Calculated properties

PET-OMat-S (machine-learned potential) predicts that MgZrAuPd (F-43m) (remark: without LO-TO splitting) has a highest phonon wavenumber at q = 0 (without LO–TO splitting) of 237 cm-1. PBEsol predicts that YAP (yttrium monoaluminate) (at 6 GPa) (remark: without LO-TO splitting) has a highest phonon wavenumber at q = 0 (without LO–TO splitting) of 748 cm-1. PBEsol gives CoPdCu2N (P4/mmm, tetragonal) (-4.5% (001) biaxial strain) (remark: without LO-TO splitting) a highest phonon wavenumber at q = 0 (without LO–TO splitting) of 727 cm-1. r2SCAN gives V4InSnC2 (P-6m2) (remark: without LO-TO splitting) a highest phonon wavenumber at q = 0 (without LO–TO splitting) of 662 cm-1. PBE0-1/3 predicts that Ag2CdSiS4 (Pmn21, orthorhombic) (remark: without LO-TO splitting) has a highest phonon wavenumber at q = 0 (without LO–TO splitting) of 540 cm-1. rVV10 gives Si2S (Cmcm, orthorhombic) (at 2 GPa) (remark: without LO-TO splitting) a highest phonon wavenumber at q = 0 (without LO–TO splitting) of 546 cm-1. PBEsol predicts that In5AlSb3As3 (P3m1, trigonal) (remark: without LO-TO splitting) has a highest phonon wavenumber at q = 0 (without LO–TO splitting) of 333 cm-1. PBEsol gives Sc3Hf2AlRh6 (Immm, orthorhombic) (-1.2% (010) biaxial strain) (remark: without LO-TO splitting) a highest phonon wavenumber at q = 0 (without LO–TO splitting) of 279 cm-1. HSE06 predicts that LaAuZnAl2 (I-4m2, tetragonal) (remark: without LO-TO splitting) has a highest phonon wavenumber at q = 0 (without LO–TO splitting) of 356 cm-1. r2SCAN predicts that Na4TlI5 (Immm, orthorhombic) (remark: without LO-TO splitting) has a highest phonon wavenumber at q = 0 (without LO–TO splitting) of 156 cm-1. r2SCAN predicts that MgCaO2 (Pmmn, orthorhombic) (remark: without LO-TO splitting) has a highest phonon wavenumber at q = 0 (without LO–TO splitting) of 551 cm-1. PET-OMat-S (machine-learned potential) gives V2WSi6 (C222, orthorhombic) (remark: without LO-TO splitting) a highest phonon wavenumber at q = 0 (without LO–TO splitting) of 436 cm-1. CAM-B3LYP gives ilmenite-type calcium metastannate (under uniaxial strain of -1% in the [11-20] direction) (remark: without LO-TO splitting) a highest phonon wavenumber at q = 0 (without LO–TO splitting) of 647 cm-1. HSE06 predicts that Mg2Cd4S3Se3 (Cm, monoclinic) (in the unit cell of Mg2Pb4S3Se3) (remark: without LO-TO splitting) has a highest phonon wavenumber at q = 0 (without LO–TO splitting) of 314 cm-1. MACE-MPA-0+D3(BJ) (machine-learned potential) gives KLiO (F-43m) (remark: without LO-TO splitting) a highest phonon wavenumber at q = 0 (without LO–TO splitting) of 306 cm-1. MACE-MPA-0 (machine-learned potential) predicts that TiPt5 (Cmmm, orthorhombic) (in the unit cell of TiRu5) (remark: without LO-TO splitting) has a highest phonon wavenumber at q = 0 (without LO–TO splitting) of 256 cm-1. PBEsol gives ScIn3GaN5 (R3m, rhombohedral) (-1.5% (0001) biaxial strain) (remark: without LO-TO splitting) a highest phonon wavenumber at q = 0 (without LO–TO splitting) of 684 cm-1. r2SCAN gives RbRaF6 (Pm-3, cubic) (under uniaxial strain of -1% in the [001] direction) (remark: without LO-TO splitting) a highest phonon wavenumber at q = 0 (without LO–TO splitting) of 314 cm-1. vdW-DF3-opt1 predicts that GeNH6F (R3m) (remark: without LO-TO splitting) has a highest phonon wavenumber at q = 0 (without LO–TO splitting) of 2869 cm-1. PET-OMat-S (machine-learned potential) predicts that NbPtIr4 (F-43m, cubic) (remark: without LO-TO splitting) has a highest phonon wavenumber at q = 0 (without LO–TO splitting) of 296 cm-1. r2SCAN gives VPt3 (Pm-3m) (remark: without LO-TO splitting) a highest phonon wavenumber at q = 0 (without LO–TO splitting) of 188 cm-1. In experiments on unstrained MgTiO3 (R-3), the highest zone-centre phonon is 714 cm⁻¹ (powder, 293 K, Raman spectroscopy). r2SCAN predicts that LiNbO3-type magnesium titanium trioxide (R3c, rhombohedral) (+1% (10-10) biaxial strain) (remark: without LO-TO splitting) has a highest phonon wavenumber at q = 0 (without LO–TO splitting) of 790 cm-1. r2SCAN+D3(BJ) predicts that ZrMoS3Te (P3m1, trigonal) (remark: without LO-TO splitting) has a highest phonon wavenumber at q = 0 (without LO–TO splitting) of 440 cm-1. PBEsol predicts that Al4AsSb3 (Amm2, orthorhombic) (at 2 GPa) (remark: without LO-TO splitting) has a highest phonon wavenumber at q = 0 (without LO–TO splitting) of 359 cm-1. r2SCAN gives Zr2Hf2CoIrSi4 (C222) (remark: without LO-TO splitting) a highest phonon wavenumber at q = 0 (without LO–TO splitting) of 520 cm-1. HSE06 gives Hf2ZnAl3 (R-3m) (remark: without LO-TO splitting) a highest phonon wavenumber at q = 0 (without LO–TO splitting) of 476 cm-1. PBEsol predicts that Ra3SrTe4 (Cmmm, orthorhombic) (remark: without LO-TO splitting) has a highest phonon wavenumber at q = 0 (without LO–TO splitting) of 110 cm-1. r2SCAN predicts that Cs2TiSe3 (Cmcm) (remark: without LO-TO splitting) has a highest phonon wavenumber at q = 0 (without LO–TO splitting) of 354 cm-1. r2SCAN gives rock-salt thorium nitride (Fm-3m, cubic) (remark: without LO-TO splitting) a highest phonon wavenumber at q = 0 (without LO–TO splitting) of 359 cm-1. MACE-MPA-0 (machine-learned potential) gives V6N (P-31m, trigonal) (remark: without LO-TO splitting) a highest phonon wavenumber at q = 0 (without LO–TO splitting) of 515 cm-1. r2SCAN gives InScGe2O7 (C2, monoclinic) (in the unit cell of YScGe2O7) (remark: without LO-TO splitting) a highest phonon wavenumber at q = 0 (without LO–TO splitting) of 982 cm-1. r2SCAN predicts that Ba2FeO2F2 (I4/mmm, tetragonal) (in the unit cell of Sr2FeO2F2) (remark: without LO-TO splitting) has a highest phonon wavenumber at q = 0 (without LO–TO splitting) of 466 cm-1.